Simulation summary

Crystal	Space group	Case	Theory	Result	observed
NbW$_{3}$S$_{8}$	P$\bar{6}$m2	pressure: 1.5 GPa	PBE+D3(BJ)	cell parameter a 3.174 Å; unit cell dimension c 23.68 Å; mass density 7.239 g/cm3; mean nearest-neighbour distance 2.415 Å; shortest W–X distance (X in the first shell) 2.408 Å; distance from W to its farthest first-shell neighbor 2.409 Å	-
Hf3TiO8	I-42m	at 4 GPa	GGA-PBEsol	cell parameter a 4.973 Å; unit cell dimension c 10.24 Å; mass density 9.328 g/cm3; mean nearest-neighbour distance 1.968 Å; shortest O–X distance (X in the first shell) 1.850 Å; distance from O to its farthest first-shell neighbor 2.162 Å	-
Zr4CN3	R-3m	-1.2% biaxial strain in the (0001) plane	GGA-PBEsol	cell parameter a 3.204 Å; unit cell dimension c 32.06 Å; mass density 7.322 g/cm3; mean nearest-neighbour distance 2.273 Å; shortest N–X distance (X in the first shell) 2.268 Å; distance from N to its farthest first-shell neighbor 2.309 Å	-
HfO₆RuSr₂	P4/mcc	-	GGA-PBE	cell parameter a 5.683 Å; unit cell dimension c 8.161 Å; mass density 6.939 g/cm3; mean nearest-neighbour distance 2.144 Å	-
Ag$_{2}$Cu$_{3}$NiSn$_{2}$	Amm2	+2% isotropic strain within the (001) plane	GGA-PBEsol	cell parameter a 4.457 Å; b 5.621 Å; unit cell dimension c 9.788 Å; mass density 9.515 g/cm3; mean nearest-neighbour distance 2.677 Å; shortest Ni–X distance (X in the first shell) 2.674 Å	-
TiSnS$_{4}$	C2/m	-	PBE+D3(BJ)	cell parameter a 22.95 Å; b 3.524 Å; unit cell dimension c 6.248 Å; mass density 4.005 g/cm3; mean nearest-neighbour distance 2.467 Å; angle β between the conventional lattice vectors a and c 104.7 °	-
MoReS$_{4}$	P$\bar{6}$m2	-	PBE+D3(BJ)	cell parameter a 3.136 Å; unit cell dimension c 11.93 Å; mass density 6.704 g/cm3; mean nearest-neighbour distance 2.398 Å; shortest Mo–X distance (X in the first shell) 2.399 Å; distance from Mo to its farthest first-shell neighbor 2.399 Å	-
CsFeAlF6	Imma	-	PBE+U	cell parameter a 7.252 Å; b 7.388 Å; unit cell dimension c 10.41 Å	-
Zr10AlPb6Sn	P-31m	-	r2SCAN meta-GGA	cell parameter a 8.879 Å; unit cell dimension c 5.978 Å; mass density 9.363 g/cm3; mean nearest-neighbour distance 2.926 Å; shortest Pb–X distance (X in the first shell) 3.027 Å; distance from Pb to its farthest first-shell neighbor 3.753 Å	-
CrCoAs	P4/nmm	+1.5% isotropic strain within the (001) plane	DFT-LDA	cell parameter a 3.566 Å; unit cell dimension c 5.786 Å; mass density 8.388 g/cm3; mean nearest-neighbour distance 2.340 Å; shortest As–X distance (X in the first shell) 2.333 Å; distance from As to its farthest first-shell neighbor 2.557 Å	-
W$_{3}$GeSi$_{5}$	Fmm2	+4.5% isotropic strain within the (001) plane	GGA-PBEsol	cell parameter a 4.760 Å; b 14.28 Å; unit cell dimension c 7.765 Å; mass density 9.620 g/cm3; mean nearest-neighbour distance 2.568 Å; shortest Ge–X distance (X in the first shell) 2.565 Å	-
Cr$_{3}$B$_{2}$Ge	P6$_{3}$/mmc	-	GGA-PBE	cell parameter a 2.962 Å; unit cell dimension c 16.84 Å	-
AlGa3N4	Cm	Cm order with 42% unlike pairs	GGA-PBEsol	cell parameter a 11.65 Å; b 3.164 Å; unit cell dimension c 5.477 Å; mass density 5.445 g/cm3; mean nearest-neighbour distance 1.919 Å	-
Sc3InGaN5	I4mm	+1% uniaxial strain along [001]	GGA-PBEsol	cell parameter a 3.154 Å; unit cell dimension c 22.57 Å; mass density 5.762 g/cm3; mean nearest-neighbour distance 2.175 Å; shortest Sc–X distance (X in the first shell) 2.141 Å; distance from Sc to its farthest first-shell neighbor 2.367 Å	-
ordered Ge$_{0.25}$Si$_{0.75}$C	P3m1	-0.5% isotropic strain within the (0001) plane	GGA-PBEsol	cell parameter a 3.099 Å; unit cell dimension c 10.21 Å; mass density 4.008 g/cm3; mean nearest-neighbour distance 1.891 Å; shortest Ge–X distance (X in the first shell) 1.924 Å; distance from Ge to its farthest first-shell neighbor 1.988 Å	-
ordered MoSe$_{0.5}$Te$_{1.5}$	P3m1	+2.4% isotropic strain within the (0001) plane	rev-vdW-DF2	cell parameter a 3.559 Å; unit cell dimension c 13.63 Å; mass density 7.260 g/cm3; mean nearest-neighbour distance 2.689 Å; shortest Te–X distance (X in the first shell) 2.734 Å; distance from Te to its farthest first-shell neighbor 2.746 Å	-
Co3Cu2	P-3m1	+1.2% uniaxial strain along [0001]	GGA-PBEsol	cell parameter a 2.465 Å; unit cell dimension c 20.52 Å; mass density 9.348 g/cm3; mean nearest-neighbour distance 2.439 Å; shortest Co–X distance (X in the first shell) 2.415 Å; distance from Co to its farthest first-shell neighbor 2.545 Å	-
In2GaAlO6	R3	at 7.5 GPa	GGA-PBE	cell parameter a 5.205 Å; unit cell dimension c 13.49 Å; mass density 6.649 g/cm3; mean nearest-neighbour distance 1.952 Å; shortest Ga–X distance (X in the first shell) 1.944 Å; distance from Ga to its farthest first-shell neighbor 2.082 Å	-
ZrMoN$_{2}$	P$\bar{3}$m1	-	GGA-PBE	cell parameter a 2.966 Å; unit cell dimension c 5.832 Å; mass density 8.040 g/cm3; mean nearest-neighbour distance 2.226 Å; shortest Mo–X distance (X in the first shell) 2.203 Å; distance from Mo to its farthest first-shell neighbor 2.203 Å	-
WTi$_{3}$Si$_{4}$	Pmm2	+1% isotropic strain within the (010) plane	GGA-PBEsol	cell parameter a 3.001 Å; b 8.064 Å; unit cell dimension c 4.863 Å; mass density 6.205 g/cm3; mean nearest-neighbour distance 2.608 Å; shortest Si–X distance (X in the first shell) 2.588 Å	-
zircon GdVO$_{4}$	-	-2% isotropic strain within the (001) plane	GGA-PBE	cell parameter a 7.134 Å; unit cell dimension c 6.457 Å; mass density 5.501 g/cm3; mean nearest-neighbour distance 1.817 Å; shortest O–X distance (X in the first shell) 1.718 Å; distance from O to its farthest first-shell neighbor 1.718 Å	unstrained GdVO4 (I41/amd): a = 7.19, c = 6.33 Å (diffraction); unstrained GdVO4 (zircon, I41/amd): density = 5.48 g/cm³ (single crystal)
Pb2MnSn2O8	P21/m	-	PBE+U	cell parameter a 7.409 Å; b 6.374 Å; unit cell dimension c 9.060 Å; angle β between the conventional lattice vectors a and c 108.5 °	-
ordered Si$_{0.5}$Ge$_{0.5}$	I$\bar{4}$m2	-	GGA-PBEsol	cell parameter a 3.932 Å; unit cell dimension c 16.65 Å; mass density 3.898 g/cm3; mean nearest-neighbour distance 2.396 Å; shortest interatomic distance involving Si 2.374 Å	-
Hf$_{2}$Ti$_{3}$SiCN$_{3}$	Imm2	pressure: 4.5 GPa	GGA-PBEsol	cell parameter a 3.113 Å; b 4.405 Å; unit cell dimension c 17.80 Å; mass density 7.931 g/cm3; mean nearest-neighbour distance 2.131 Å; shortest C–X distance (X in the first shell) 2.086 Å	-